Computed values

r2SCAN+U gives VO (Pmmn) a modulus of elasticity in shear of 105 GPa and a Young's modulus (Y) of 264 GPa.
r2SCAN+D4 predicts that ZrGeTe₄ (Cmc2₁) has a formation enthalpy of -0.60 eV per atom.
r2SCAN gives Cs₂GeF₆ (Fm3̄m) a formation enthalpy of -3.02 eV per atom.
Boltzmann equation in the hybrid HSE06 predicts that Al₂MgGeN₄ (Pmn2₁) (temperature: 300) has a mean phonon thermal conductivity at 300 K from Boltzmann transport with the HSE06 hybrid functional of 88.96 W m-1 K-1, a lattice thermal conductivity along the least conductive direction at 300 K (BTE, HSE06) of 84.43 W m-1 K-1, a max-to-min anisotropy ratio of the phonon thermal conductivity at 300 K from HSE06 BTE calculations of 1.09, a mode-averaged phonon linewidth normalized by frequency at 300 K with the HSE06 hybrid functional of 0.3 % and a coherence (tunnelling) conductivity normalised to total κL at 300 K (HSE06 + BTE) of 0.25 %.
HSE06 gives hexagonal elpasolite GaNaCs₂F₆ a calculated band-gap energy of 8.62 eV.
r2SCAN gives ZnAu₂Li₆ (P3̄m1) a ρ of 6.15 g/cc, a cohesive energy Ec of 2.32 eV per atom and a density of states at the Fermi level of 0.329 per eV per atom.
r2SCAN+D4 gives Ge₄Sb₂Te₇ (R3̄m) a total magnetic moment per atom of 0.00 μ_B/atom.
r2SCAN+rVV10 predicts that Rb2Zn3SiAs4 (C222) has a modulus of elasticity in shear of 20 GPa and a Young's modulus (Y) of 51 GPa.
HSE06 gives BiTlSe₂ (R3̄m) a calculated minimum direct band gap of 0.50 eV and a calculated fundamental gap including spin–orbit effects of 0.12 eV.
r2SCAN gives the (103) surface of YRhGe2 (Immm) a work function Φ of 4.02 eV.
HSE06 gives PbFCl-type BaBrF a total magnetic moment per atom of 0.00 μ_B/atom.
PBE0 gives RaBaDy4O8 (Pmc21) a formation enthalpy of -3.39 eV per atom.
HSE06 predicts that ThK₅F₉ (Cmc2₁) has a calculated band-gap energy of 8.33 eV.
r2SCAN gives La2SnTe (I41/amd) a modulus of elasticity in shear of 29 GPa and a Young's modulus (Y) of 73 GPa.
HSE06 gives Na₂Se₂O₇ (P1̄) a lattice contribution to the a-axis thermal conductivity at 300 K (HSE06 + BTE) of 0.66 W m-1 K-1, a lattice thermal conductivity κb at 300 K from HSE06 BTE calculations of 0.99 W m-1 K-1, a κL along c at 300 K (HSE06, phonon BTE) of 0.88 W m-1 K-1, a κ-weighted median phonon MFP (HSE06, BTE, 300 K) of 5.5 nm, an average isotopically pure lattice thermal conductivity at 300 K (BTE, HSE06) of 0.85 W m-1 K-1 and a relative contribution of four-phonon processes to the scattering of heat-carrying modes at 300 K, from the Boltzmann transport equation with HSE06 of 29.0 %.
r2SCAN predicts that CrBaN₂ (Cmce) has a total magnetic moment per atom of 0.00 μ_B/atom.
BSE on r2SCAN gives BiBO₃ (P2₁/c) an O K-edge linear dichroism of 2.01 Mb and an E_CBM − E_peak for the first O K-edge XANES peak (BSE) of 0.6 eV.
Meep, on r2SCAN+U predicts that rutile-type CrO₂ has a wire-grid PER at 248 nm of 35.5 dB and a transmittance of the wire-grid polariser at a wavelength of 248 nm of 44 %.
r2SCAN gives RuLaSi₃(100) surface (I4mm) a work function Φ of 3.97 eV.
HSE06, with r2SCAN's spin-orbit correction gives SnMgCu₂Te₄ (I4̄2m) a calculated photodiode band gap of 0.83 eV.
AMSET without the carriers' screening of phonons (r2SCAN's bands fitted to HSE06's, with spin-orbit coupling) predicts that AlCd₂AgS₄ (Pmn2₁) (temperature: 600, bands: hse06, carriers: electrons, doping: 19) has a S (AMSET, ne = 10¹⁹ cm⁻³, T = 600 K) of -199 μV K⁻¹, an AMSET power factor at 600 K and optimal electron doping of 3.3 μW/(cm K²), a maximum n-type power factor along the best axis at 600 K (AMSET) of 3.5 μW/(cm K²), an AMSET peak σS² along the most favourable axis divided by σS² along the least favourable axis at equal n-type doping and 600 K of 1.1 and a ZT at optimal n-type doping (T = 600 K, assumed κL) of 0.17.
r2SCAN's bands fitted to HSE06's (with spin-orbit coupling) gives CdCu₂GeTe₂Se₂ (Fmm2) (temperature: 600, bands: hse06, doping: 19) a HSE06+SOC band gap of the bands used (negative for band overlap) of 0.51 eV.
r2SCAN predicts that RhAs(210) surface (Pnma) has a work function Φ of 5.00 eV.
linear response in r2SCAN gives ZnZr₃O (Cmcm) a λ of 0.50.
r2SCAN, from the Fermi surface gives NbTi₃C₄ (Cmmm) a mean plasma energy ħω_p of 5.15 eV.
G₀W₀@r2SCAN gives BaSrFe4O8 (P-31m) (start: r²SCAN) a r2SCAN+G0W0 band gap of 4.22 eV, a minimum spin-conserving direct band gap (r2SCAN+G0W0) of 4.23 eV, a CBM exchange splitting ΔEex (G₀W₀/r²SCAN) of 0.00 eV and a quasiparticle spin splitting of the VB edge in r²SCAN-based G_0W_0 of 0.00 eV.
Boltzmann equation in r2SCAN+U gives orthorhombic VCrO₄ (remark: without scattering by spins) a κL,max/κL,min at 300 K from the r²SCAN+U phonon BTE of 1.11, a lattice thermal conductivity along the least conductive direction at 300 K (BTE, r2SCAN+U) of 26.47 W m-1 K-1 and a directionally averaged κL at 300 K (BTE, r2SCAN+U) of 28.27 W m-1 K-1.
r2SCAN predicts that Cu2Sb-type AlMnGe (P4/nmm) has a total magnetic moment per atom of 0.79 μ_B/atom. In experiments on AlMnGe (P4/nmm), the net moment is 0.567 μB/atom (extrapolated to 0 K, by magnetisation measurements, on a single crystal).
r2SCAN+rVV10 predicts that In₆LiNa₁₂ (R3̄) has a formation enthalpy of -0.15 eV per atom.
r2SCAN predicts that FeNb₈ (Fmmm) has a formation enthalpy of 0.05 eV per atom.
r2SCAN gives the (0001) surface of Mg3Nb6O11 (P-3m1) (remark: may be polar) a surface energy of 1.65 J m-2.
Boltzmann equation in r2SCAN gives MgB4 (Pnma) a Wigner coherence term as a fraction of the total lattice thermal conductivity at 300 K (r2SCAN, Boltzmann transport) of 4.35 %, a max-to-min anisotropy ratio of the phonon thermal conductivity at 300 K from r²SCAN BTE calculations of 1.68, a lattice contribution to the thermal conductivity along the least conducting axis at 300 K, calculated by solving the BTE with the r²SCAN functional of 10.03 W m-1 K-1, a mean relative phonon linewidth at 300 K (BTE, r2SCAN) of 1.12 % and a κl,avg at T = 300 K (r²SCAN) of 12.98 W m-1 K-1.